With GW (G0W0@PBE), we obtain for AlAs ((110) biaxial strain, ε = -1.6%) a calculated Eg of 1.83 eV. When unstrained AlAs (zincblende, F-43m) is measured, the band gap is 2.13 eV (300 K).
Calculations on tetragonal Ni₂ZrSi₂ (I4/mmm) with PBEsol yield a calculated Eg of 0.00 eV.
With PBEsol, we obtain for trigonal BaSb₂O₆ (P3̄1m) (with the lattice vectors of SrSb₂O₆) a calculated Eg of 3.12 eV.
With HSE06, we obtain for elpasolite K₂NaInF₆ a calculated Eg of 7.65 eV.
With r²SCAN, we obtain for tetragonal LuBi₂O₄I (P4/mmm) a calculated Eg of 1.82 eV.
Calculations on NiAs-type ScTe with PBEsol yield a calculated Eg of 0.00 eV.
Calculations on tetragonal YScGa₂N₄ (P4mm) (with the lattice vectors of YScIn₂N₄) with GW (G0W0@PBE) yield a calculated Eg of 0.53 eV.
With PBEsol, we obtain for fluorite CaF₂ (uniaxially strained by +1.5% along [001]) a calculated Eg of 7.11 eV. As measured, unstrained CaF2 (Fm-3m) has a band gap of 12.0 eV.
Calculations on Heusler HfNi₂Al (with the lattice vectors of HfNi₂Ga) with r2SCAN+rVV10 yield a calculated Eg of 0.00 eV. When unstrained HfNi2Al (Heusler, Fm-3m) is measured, the band gap is 0 eV (a metal, no gap).
Calculations on LiZnP (F-43m) (at 4 GPa) with HSE06 yield a calculated Eg of 1.85 eV. In experiments on LiZnP (F-43m) at ambient pressure, the band gap is 2.04 eV (optical measurement at room temperature).
Calculations on tetragonal TiSiC₂ (P4̄m2) ((110) biaxial strain, ε = +2%) with rSCAN yield a calculated Eg of 0.65 eV.
Calculations on rock-salt BaS (Fm-3m) (+0.5% biaxial strain in the (001) plane) with GW (G0W0@PBE) yield a calculated Eg of 3.56 eV. Measurements on unstrained BaS (rock salt, Fm-3m) find a band gap of 3.8 eV (indirect).
Calculations on rock-salt SrS (P = 6 GPa) with GW (G0W0@LDA) yield a calculated Eg of 3.77 eV. As measured, SrS (Fm-3m) at ambient pressure has a band gap of 4.1 eV.
With revTPSS, we obtain for rhombohedral ordered In₀.₅Ga₀.₅N (R3m) (uniaxial [0001] strain of +3.6%, laterally clamped) a calculated Eg of 0.00 eV. In the lab, In0.5Ga0.5N (alloy, wurtzite, P63mc) shows a band gap of 1.75 eV (film, 295 K, optical absorption).
With LDA, we obtain for cubic TiPtSi (F4̄3m) a calculated Eg of 0.88 eV.
Calculations on hexagonal Hg (P6/mmm) with PBEsol yield a calculated Eg of 0.00 eV. Experimentally, Hg (solid) has a band gap of 0 eV (a metal, no gap).
With r²SCAN, we obtain for rosiaite (PbSb₂O₆) a calculated Eg of 2.39 eV. When PbSb2O6 (P-31m) is measured, the band gap is 3.54 eV (powder, UV-vis diffuse reflectance).
With PBEsol, we obtain for rhombohedral PdZnF₆ (R3̄) (with the lattice vectors of PdCdF₆) a calculated Eg of 1.38 eV.
Calculations on L21 HfPd₂Al (P = 8 GPa) with r²SCAN yield a calculated Eg of 0.00 eV. When HfPd2Al (L2_1, Fm-3m) at ambient pressure is measured, the band gap is 0 eV (a metal, no gap).
With PBE+D3, we obtain for delafossite AgInO2 (R-3m) a calculated Eg of 0.33 eV. Experimentally, it has a band gap of 2.05 eV (3-layer polytype, powder, diffuse reflectance).
With PBE0, we obtain for Ge3Si (P-4m2) (-1.5% biaxial strain in the (001) plane) a calculated Eg of 1.44 eV.
Calculations on ZnO ((0001) biaxial strain, ε = -0.5%) with RPBE yield a calculated Eg of 1.07 eV. Measurements on unstrained ZnO (hexagonal, P63mc) find a band gap of 3.3 eV.
With PBE+D3(BJ), we obtain for GaAl3As4 (P-4m2) a calculated Eg of 1.49 eV. Measurements on Ga0.25Al0.75As (alloy, F-43m) find a band gap of 2.0 eV (300 K, indirect, Schottky barrier photoresponse).
With HSE06@PBE, we obtain for rhombohedral GaBr₃ (R3̄c) a calculated Eg of 1.59 eV.